compound & symmetry & case & functional & remark & result & experiment \\
\hline
hexagonal WS$_2$ & #194 & two-dimensional (2D) nanosheet, 1 monolayer & HSE & - & calculated minimum vertical band gap 2.434 eV & bulk WS2 (P63/mmc): smallest direct gap 1.97 eV (spectroscopic ellipsometry) \\
Hf3ZrN4 & P4/mmm & neutral N vacancy (next to 5 Hf and 1 Zr), 32-atom cell & r²SCAN & - & electronic density of states near the Fermi level (within about 0.4 eV) 0.296 states/eV per atom & - \\
Sc3Y2N5 & I4/mmm & neutral N vacancy (next to 1 Sc and 5 Y), 50-atom cell, from the pure elements & r2SCAN+D3(BJ) & doubtful: it includes the strain energy of another functional's geometry & formation energy E$_f$ 3.8 eV & - \\
tetragonal BiZnCaF & #129 & neutral hydrogen interstitial defect, 32-atom supercell, elemental reference states & r²SCAN & - & formation energy E$_f$ 0.8 eV & - \\
wurtzite AlP & #186 & (11-20) surface plane, 9.7 Å thick & GGA-PBEsol & - & mean NN distance 2.336 Å; slab thickness between the outermost nuclei 8.059 Å; shortest interatomic distance d$_{min}$ 2.299 Å & - \\
hexagonal Nb$_5$TaN$_6$ & #189 & (10-10) surface plane, 4.4 Å thick & GGA-PBE & - & surface energy per unit area 2.9 J/m^2 & - \\
SnGeO4 & Cmmm & (010) surface, 13.3 Å film & HSE06@PBE & - & calculated energy gap 2.3 eV & - \\
ε-InAu$_3$ & - & (100) surface plane, 4.7 Å thick & GGA-PBEsol & - & mean NN distance 2.905 Å; slab thickness between the outermost nuclei 2.497 Å; shortest interatomic distance d$_{min}$ 2.865 Å & - \\
orthorhombic TiZrSi$_2$ & #31 & (100) surface plane, 7.5 Å thick & GGA-PBE & - & surface energy per unit area 1.8 J/m^2 & - \\
rhombohedral PtSn$_3$Se$_2$S$_6$ & #166 & - & WC & doubtful: it includes the strain energy of another functional's geometry & formation energy -0.5 eV/atom & - \\
trigonal AsI$_3$ & #162 & two-dimensional (2D) nanosheet, 4-layer stack & LDA & - & ionisation energy 6.2 eV & - \\
monoclinic Cu$_3$InO$_2$ & #3 & (100) surface plane, 9.1 Å thick & GGA-PBEsol & - & E$_{vac}$ − E$_F$ 3.9 eV & - \\